Simulation summary

orthorhombic Ti2Mn3O8 [Cmce]
functional: PBE+U
cell volume per atom: 12.0 Å³ per atom

Pb2LaTaO6 [R-3]
functional: MACE-MPA-0+D3(BJ) (machine-learned potential)
cell volume per atom: 15.6 Å³ per atom

Zr2NCl [P-6m2], +2.4% biaxial strain in the (0001) plane
functional: DFT-PBE
cell volume per atom: 15.8 Å³ per atom

NaCl-type zinc selenide
functional: DFT (LDA)
cell volume per atom: 17.7 Å³ per atom
experiment: ZnSe (F-43m): volume = 22.55 Å³/atom (diffraction)

SrNbO2S [P4/mmm]
functional: DFT (LDA)
cell volume per atom: 15.6 Å³ per atom

tetragonal Sr2TiNbO6 [P4/mmm]
functional: optB88-vdW
cell volume per atom: 12.8 Å³ per atom

In2GaAlN4 [Pm], +1% uniaxial strain along [010]
functional: DFT (LDA)
cell volume per atom: 13.0 Å³ per atom

monoclinic Mn2FeO3 [P2/m]
functional: MACE-MPA-0 (machine-learned potential)
cell volume per atom: 11.5 Å³ per atom

monoclinic Ta3Nb2VN6 [Pm], (100)-plane biaxial strain: -2%
functional: PET-OMat-S (machine-learned potential)
cell volume per atom: 10.4 Å³ per atom

LiZnPSe4 [I-4]
functional: DFT-PBEsol
cell volume per atom: 24.2 Å³ per atom

tetragonal RbAgCuBr4 [I-4m2]
functional: MACE-MPA-0 (machine-learned potential)
cell volume per atom: 35.8 Å³ per atom

palmierite-type Ba3P2O8
functional: MACE-MPA-0 (machine-learned potential)
cell volume per atom: 15.2 Å³ per atom
experiment: volume = 14.54 Å³/atom (diffraction)

trigonal Cu2Al3 [P-3m1], (0001)-plane biaxial strain: +0.8%
functional: DFT-PBEsol
cell volume per atom: 14.7 Å³ per atom

tetragonal Hf2Ge2PI [P4mm]
functional: PET-OMat-S (machine-learned potential)
cell volume per atom: 20.1 Å³ per atom

AlGaP2 [P-4m2]
functional: PET-OMAD-S (machine-learned potential)
cell volume per atom: 20.3 Å³ per atom

orthorhombic SnCN2H5Br3 [Amm2]
functional: PET-OMat-S (machine-learned potential)
remark: doubtful: it relaxed to a cell whose proportions differ from the given one's by over 8%
cell volume per atom: 18.6 Å³ per atom